Simulation summary

compound, theory, V/N [Å3/atom], measured
alpha-elemental tin, PBEsol, 34.9, volume = 34.19 Å³/atom (diffraction)